Simulation summary

PBE+D3(BJ) gives an atomically thin sheet of Hf2S6Ti (space group C2/m, monoclinic) (2-layer slab) an average nearest-neighbor distance of 2.477 Å, an out-of-plane distance between the outermost atoms of 8.719 Å and an average interlayer distance d of 5.724 Å. PBEsol predicts that the (10-10) face of C2NbTi (space group R-3m, rhombohedral) (5.4 Å thin film) has an electronic density of states near the Fermi level (within about 0.2 eV) of 0.621 states/eV per atom. r²SCAN predicts that the (001) face of B27 SiTi (5.0 Å thin film) has an electronic density of states near the Fermi level (within about 0.2 eV) of 1.075 states/eV per atom. LDA gives the (110) face of L10 CoNi (space group P4/mmm, tetragonal) (3.4 Å thin film) a total magnetic moment per atom of 1.23 μB/atom. LDA predicts that the (101) face of CeFe2Si2 (space group I4/mmm, tetragonal) (3.6 Å thin film) (remark: doubtful) has a γ_surf of 2.42 J m-2. PBE gives Al2Si2Sr (space group P-3m1, trigonal) a unit-cell parameter a of 4.207 Å and a lattice constant c of 7.437 Å. In experiments on Al2Si2Sr (P-3m1), a = 4.19, c = 7.429 Å (trigonal CaAl2Si2-type, powder XRD). PET-OMat-S (machine-learned potential) gives FeB-type PtY a formation energy per atom of -1.26 eV atom⁻¹. In the lab, PtY (Pnma) shows a formation enthalpy of -208 kJ/mol (powder, direct synthesis calorimetry at 1473 K). r2SCAN+D3(BJ)-ATM gives the (11-20) surface of SnGe4Si (space group P3m1) (4.1 Å film, hydrogen-capped) an ionisation energy of 5.05 eV. WC gives Hg incorporated on the Cu sublattice (Hg_Cu) in cuprite Cu2O (1 of 16 replaced) (remark: doubtful) a total magnetization of the cell of 0.004 Bohr magnetons and a maximum site-projected spin moment of 0.001 Bohr magnetons. HSE06 gives an atomically thin sheet of GeS2Se2Sn a theoretical energy band gap of 1.12 eV. PBE gives the (11-20) surface of Y3C2Br (space group P-3m1) (5.4 Å film) (remark: doubtful: it includes the strain energy of another functional's geometry) a γ_surf of 1.54 J m-2. PBE gives the (11-20) face of CoOPdSe (space group R3m, rhombohedral) (4.8 Å thin film) an average nearest-neighbor distance of 2.018 Å, a geometric slab thickness excluding atomic radii of 3.626 Å and a minimum interatomic distance of 1.838 Å. HSE06@PBE gives an atomically thin sheet of ordered GeS0.5Se0.5 (space group Pmc2_1, orthorhombic) (2-layer slab) (remark: doubtful) an ionisation energy of 4.88 eV. Measurements on GeS0.5Se0.5 (alloy, Pnma) find an ionisation energy of 5.6 eV (XPS). PBE gives the (11-20) face of CGeSiSn (space group R3m, rhombohedral) (7.5 Å thin film) an ionisation energy of 4.48 eV. PBE predicts that a neutral Bi vacancy (site 1 of 2) in Bi2FeAlO6 (space group R3) (30-atom cell) has an avg. 1NN radial relaxation around the defect (+ outward, − inward) of 0.145 Å and a largest atomic shift in the host crystal of 0.354 Å. SevenNet-l3i5 (machine-learned potential) predicts that the (0001) surface of Mg3Au (space group P63/mmc) (17.0 Å film) has a γ_surf of 0.63 J m-2.